GeSiO4 in P-421m, Ge_Si⁰ center, 24-atom cell, from the pure elements by DFT-PBEsol → formation energy 3.2 eV
Cd2Zn2S3Te in P3m1 by Stillinger-Weber (force field) (remark: without LO-TO splitting) → highest zone-center phonon 441 cm⁻¹
HfTi3N4 in C2/m, O_N center (next to 2 Hf and 4 Ti), 12.5% O by DFT-PBEsol → density of states within about 0.4 eV of the Fermi level 0.380 states/eV per atom
HfSiC2 in R3m, (11-20) face, 11.5 Å film by HSE06@PBE → calculated band gap 1.2 eV
Ba2N in R-3m, (11-20) face, 4.0 Å film by PET-OMAD-S (machine-learned potential) → surface energy 0.1 J/m²
BiInSe3 in P21/m by PBEsol+D3 → electron effective mass 0.17 electron masses
LaAuGe in P63mc, V_La⁰ center, 24-atom cell, from the pure elements by SevenNet-0 (machine-learned potential) (remark: doubtful) → formation energy 3.2 eV
Ni3AgAl6 in P-3m1 by EAM (force field) → elastic constant C11 72.15 GPa, elastic constant C12 82.68 GPa, elastic constant C13 45.02 GPa, elastic constant C33 100.5 GPa, elastic constant C44 -15.53 GPa, highest zone-centre vibration of the computed cell 326.0 cm⁻¹
PtPdSi2 in Pmc21, Pd_Si⁰ center (next to 4 Pd, 2 Pt and 2 Si), 32-atom cell, from the pure elements by DFT-PBE → formation energy 0.3 eV
Mg5CdSSe2Te3 in Cm by HSE06@PBE → calculated band gap 2.1 eV
L10-ordered MnGa, under +1.5% of biaxial strain in the (001) plane by PW91 → density of states within about 0.4 eV of the Fermi level 0.528 states/eV per atom, spin polarisation near the Fermi level -34.39 %, largest spin moment on one atom 2.438 μB
Na2PdC2 in P-3m1, P_C center, 1 in 12 by DFT-PBEsol (remark: doubtful) → substitution energy 0.5 eV
Mg2SSe in R-3m, (11-20) face, 9.4 Å film by DFT (LDA) → ionization energy 4.8 eV
ZrTiO4 in I-4m2, (100) face, 3.9 Å film by HSE03 → calculated band gap 5.0 eV; vs lab value: bulk ZrTiO4 (alloy, Pbcn): band gap = 3.65 eV (diffuse reflectance at room temperature)
HfGeO4 in Cmmm by DFT-PBE → volume 11 Å³ per atom; vs lab value: HfGeO4 (I41/a): volume = 10.34 Å³/atom (diffraction)
Janus SnSSe in P3m1, sheet, 2 layers by PBE0@PBE (remark: doubtful) → electron affinity 4.6 eV